crystal; space group; system; experiment; theory; remark; result
CaNb3O9Pb2; P-3m1, No. 164; -; -; MACE-MPA-0 (machine-learned potential); -; cell volume per atom 13.7 A^3/atom
Sc4BAs2; I4/mmm; on the lattice of Sc4BSb2; -; HSE06; -; theoretical energy gap 0.00 eV
C6H14N2Te10; P-1, No. 2; -; -; r2SCAN+D4; without LO-TO splitting; top zone-centre optical mode 3025 cm-1
CdSn3O4; I4mm; -; -; LDA; -; cell volume per atom 15.9 A^3/atom
Ba5OP2Se; P4/mmm, No. 123; -; -; r²SCAN; -; "c13 21.14 GPa; c33 77.72 GPa; c44 19.59 GPa; VRH Poisson's ratio 0.260; isotropic aggregate V_P 3.961 km s⁻¹; polycrystalline transverse sound velocity 2.258 km s⁻¹"
Ag2Cl6InNa; R3, No. 146; -; -; r²SCAN; -; "c33 39.08 GPa; c44 10.28 GPa; VRH Poisson's ratio 0.374; isotropic aggregate V_P 3.471 km s⁻¹; polycrystalline transverse sound velocity 1.556 km s⁻¹; θ_D from the mean sound velocity 180.6 K"
Cu4Se5Si2Te; Cm, No. 8; -; -; r2SCAN+D4; doubtful: it includes the strain energy of another functional's geometry; enthalpy of formation -0.30 eV/atom
HfSe6SnZr; R-3, No. 148; R-3-ordered, unlike-pair fraction 0%; -; HSE06+D3; -; theoretical energy gap 0.68 eV
CCrGaV; P-3m1, No. 164; -; -; r²SCAN; -; "crystal density 6.751 g/cc; average nearest-neighbor distance 2.144 Å"
La5PSb4; I4/mmm, No. 139; ε_biax = +1.2% in the (001) plane; -; r²SCAN; -; "density of states within about 0.2 eV of the Fermi energy 0.069 states/eV per atom; strain energy per atom 4.252 meV/atom; average in-plane stress (tensile positive) 1.641 GPa"
Ga5NiTaTi; P4/mmm, No. 123; -; -; TM; -; total magnetic moment per atom 0.13 μ_B/atom
CoCu3; Pm-3m; -; -; PET-OMat-S (machine-learned potential); -; "shear modulus (VRH average) 52.38 GPa; Young's modulus (Voigt–Reuss–Hill average) 140.8 GPa; c11 182.2 GPa; c12 133.7 GPa; c44 87.20 GPa; VRH Poisson's ratio 0.344"
CoMo4NiRu6; Cm, No. 8; under uniaxial strain of +0.75% in the [001] direction; -; HISS; -; density of states within about 0.4 eV of the Fermi energy 0.683 states/eV per atom
BaBi2ZrO6; R3; -; -; MACE-MPA-0+D3(BJ) (machine-learned potential); without LO-TO splitting; top zone-centre optical mode 569 cm-1
N2OScTa; P4mm, No. 99; -; -; BEEF-vdW; -; cell volume per atom 14.4 A^3/atom
GeOPb3; Pm-3m, No. 221; -; -; r²SCAN; doubtful; density of states within about 0.2 eV of the Fermi energy 0.211 states/eV per atom
Pd2Si; P-62m; -2% biaxial strain in the (10-10) plane; -; mBEEF; -; density of states within about 0.2 eV of the Fermi energy 0.194 states/eV per atom
CaCu5-type LaNi5; P6/mmm; -; volume 14.42 Å³/atom (diffraction); SevenNet-0 (machine-learned potential); -; cell volume per atom 14.2 A^3/atom
Hf4MoGe3; I4/mcm; -; -; vdW-DF-cx; -; density of states within about 0.4 eV of the Fermi energy 0.547 states/eV per atom
Pb5STe4; R-3m, No. 166; ε_biax = +1.5% in the (11-20) plane; -; PET-OMat-S (machine-learned potential); -; cell volume per atom 34.2 A^3/atom
Na2CdBr4; Cmmm; -2.25% uniaxial strain along [001], other dimensions held; -; HSE06; -; "theoretical direct band gap 4.387 eV; median optical transition energy 9.551 eV; strain energy per atom 2.263 meV/atom; uniaxial stress σ (positive in tension) -0.895 GPa"
Ba2HfNbO6; Fm-3m, No. 225; ε_biax = +2% in the (111) plane; -; r²SCAN; -; "lattice parameter a 8.331 Å; crystal density 7.383 g/cc; average nearest-neighbor distance 2.234 Å; d_min(O–first shell) 2.061 Å; d_max from O to its first coordination shell 2.105 Å; perpendicular strain ε_⊥ along the (111) normal -1.532 %"
Ag2CoSn4; C2/m, No. 12; with the lattice vectors of PdAg2Sn4; -; PET-OMat-S (machine-learned potential); -; bulk modulus B 46 GPa
M-type LuTaO4; C2/c; +1% biaxial strain in the (100) plane; -; GGA-PBEsol; -; "direction-averaged hole mass m_h (harmonic mean) 1.734 m_e; strain energy per atom 2.211 meV/atom; average in-plane stress (tensile positive) 3.310 GPa"
manganese telluride; F-43m, No. 216; ε_biax = -0.75% in the (111) plane; -; GGA-PBEsol; -; "orbital moment m_orb of the most strongly magnetic element 0.032 Bohr magnetons; strain energy per atom 0.624 meV/atom; average in-plane stress (tensile positive) -0.383 GPa"
β-aluminum titanate; Cmcm, No. 63; ε_biax = -1.2% in the (001) plane; -; r²SCAN; -; conduction-band effective mass 2.42 m_e
rock salt tin telluride; Fm-3m, No. 225; under uniaxial strain of -2.4% in the [001] direction; unstrained SnTe (Fm-3m): density 6.45 g/cm³ (298 K); r²SCAN; -; "crystal density 6.463 g/cc; average nearest-neighbor distance 3.111 Å; d_min(Te–first shell) 3.111 Å; d_max from Te to its first coordination shell 3.189 Å; average transverse strain 0.044 %"
Hf4CO; Pmmm; -; -; r²SCAN; -; "crystal density 13.01 g/cc; average nearest-neighbor distance 2.231 Å; lattice parameter a 6.572 Å; lattice constant b 7.588 Å; c-axis length 7.595 Å"
AsHgSr; P-6m2, No. 187; -; -; r²SCAN; -; cell volume per atom 27.5 A^3/atom
Mg2FePtO6; R-3; -; -; SevenNet-0 (machine-learned potential); -; bulk modulus B 140 GPa
Br4InNa2Tl; Imma, No. 74; -; -; HSE06; -; conduction-band effective mass 0.51 m_e
ScSiS3; R-3; on the lattice of ScSiSe3; -; CAM-B3LYP; -; theoretical direct band gap 5.108 eV